First-principles data

At the DFT (r2SCAN) level, tetragonal AgCuHgS$_4$Sn (space group I$\bar{4}$) shows a lattice constant a of 5.737 Å, a lattice constant c of 11.15 Å, a density of 5.604 g/cm³ and a mean distance to the nearest neighbour of 2.378 Å.
According to DFT (r2SCAN), tetragonal Al$_2$As$_2$GaP (space group I$\bar{4}$m2) (-2% [001] uniaxial strain) has a lattice constant a of 3.993 Å, a lattice constant c of 16.44 Å, a density of 3.858 g/cm³, a mean distance to the nearest neighbour of 2.412 Å, a shortest distance from P to its first shell of neighbours of 2.386 Å and a longest distance from P to its first shell of neighbours of 2.386 Å.
At the hybrid DFT (HSE06) level, ZrCo2As2 (space group I4/mmm) shows a volume of 14 Å³ per atom.
At the MACE-MPA-0 (machine-learned potential) level, Ag2In5Al (space group I4/mmm) shows an elastic constant C44 of 3.93 GPa, a Poisson's ratio (Hill average) of 0.450, a longitudinal speed of sound in a polycrystal of 2.719 km/s, a transverse speed of sound in a polycrystal of 0.822 km/s and an elastic Debye temperature of 97.59 K.
According to DFT (PBEsol), cubic spinel CdIn$_2$O$_4$ (biaxially strained by -2.4% in the (111) plane) has a volume of 13 Å³ per atom. As measured, unstrained CdIn2O4 (Fd-3m) has a volume of 13.75 Å³/atom (diffraction).
At the DFT (PBEsol) level, tetragonal MnNaSe$_2$ (space group I$\bar{4}$m2) shows a formation energy of -0.5 eV per atom.
At the DFT (r2SCAN) level, tetragonal BaRu$_2$Sn$_2$ (space group I4/mmm) shows a lowest optical phonon at the zone centre (negative if imaginary) of 80.46 cm⁻¹.
At the hybrid DFT (HSE06) level, orthorhombic As$_2$Mg$_3$PRbZn (space group Pmm2) shows a computed smallest direct gap of 1.835 eV.
According to DFT (r2SCAN), rhombohedral LiNbSe$_3$ (space group R3c) has a lowest optical phonon at the zone centre (negative if imaginary) of 51.54 cm⁻¹.
At the DFT (PBEsol) level, Ti4C3Si (space group Pmm2) shows a volume of 12 Å³ per atom.
At the hybrid DFT (HSE06) level, CaZnAl (space group C2/m) shows a density of states within about 0.2 eV of the Fermi level of 0.361 states/eV per atom.
At the DFT (PBEsol) level, rhombohedral O$_3$SbY (space group R3m) shows a bulk modulus of 70 GPa.